BaIn4Si3 [P4/mmm, no. 123], uniaxial [100] strain of +1.6% / GGA-PBE / density of electronic states g(E) within roughly 0.2 eV on either side of the Fermi level 0.477 states/eV per atom / total energy per atom referenced to zero strain 0.302 meV/atom / σ (uniaxial, tension positive) 0.201 GPa
C5Ta4Zr [C2/m, no. 12], biaxial ε∥ = +1.2%, (001) plane / GGA-PBE / unit cell dimension a 10.73 Å / unit cell dimension b 3.233 Å / unit-cell edge length c 7.803 Å / crystal density 12.37 g cm⁻³ / mean nearest-neighbor separation 2.240 Å / min. Zr–1NN distance 2.298 Å
GePbCSn [R3m] / DFT-LDA / density of electronic states g(E) within roughly 0.2 eV on either side of the Fermi level 0.189 states/eV per atom / average Fermi velocity 4.816 10⁵ m/s
Ni3PtSi4 [Pm, no. 6], biaxial ε∥ = -1.5%, (100) plane / SCAN / density of electronic states g(E) within roughly 0.2 eV on either side of the Fermi level 0.276 states/eV per atom
HfZrGe2O8 [Pmm2] / DFT-LDA (remark: doubtful: it includes the strain energy of another functional's geometry) / ΔHf -2.70 eV/atom
NbSe2Te2W [P3m1, no. 156], +3% biaxial strain in (0001), no Poisson relaxation / rev-vdW-DF2 / mean nearest-neighbor separation 2.666 Å / min. W–1NN distance 2.599 Å / maximum distance from W to its first-shell neighbors 2.758 Å
cubic AgBr6Cs2Sb / PBE+D3 / volume 36.3 Å³/atom
NaSrIn3P4 [P-43m] / PBE+D4 / average electron effective mass 0.05 m_0
InN8Sc7 [P2/m, no. 10], at 6 GPa / GGA-PBE / volume 11.4 Å³/atom
Sr2ZrTiO6 [P4mm], at 2 GPa / GGA-PBEsol / ΔV/V -1.336 %
BaSi2 [P6/mmm, no. 191], uniaxial [1-100] strain of -1% / GGA-PBEsol / volume 24.3 Å³/atom; vs observed: unstrained BaSi2 (P6/mmm): volume 26.87 Å³/atom (diffraction)
C2SiW [P63mc, no. 186] / SCAN (remark: doubtful: it includes the strain energy of another functional's geometry) / ΔHf 0.34 eV/atom
Ag2TmY [Fm-3m, no. 225], biaxial ε∥ = -1.5%, (111) plane / GGA-PBE / unit cell dimension a 7.250 Å / crystal density 8.259 g cm⁻³ / mean nearest-neighbor separation 3.120 Å / min. Y–1NN distance 3.121 Å / maximum distance from Y to its first-shell neighbors 3.193 Å / out-of-plane strain ε⊥ for the (111) orientation 1.144 %
B2 CoFe [Pm-3m, no. 221] / AM05 / magnetization M 2.23 Bohr magnetons per atom; vs observed: saturation moment per atom 2.5 μB (0 K)
Al2GaInP4 [R3m, no. 160], uniaxial [0001] strain of -1.5% / DFT-LDA / directional harmonic mean hole mass ⟨1/mh*⟩⁻¹ 0.345 m_0
CHfN2Nb2 [P3m1, no. 156], biaxial ε∥ = -2%, (11-20) plane / r²SCAN / density of electronic states g(E) within roughly 0.2 eV on either side of the Fermi level 0.389 states/eV per atom / total energy per atom referenced to zero strain 16.61 meV/atom / direction-averaged in-plane stress σip (positive for tension) -12.20 GPa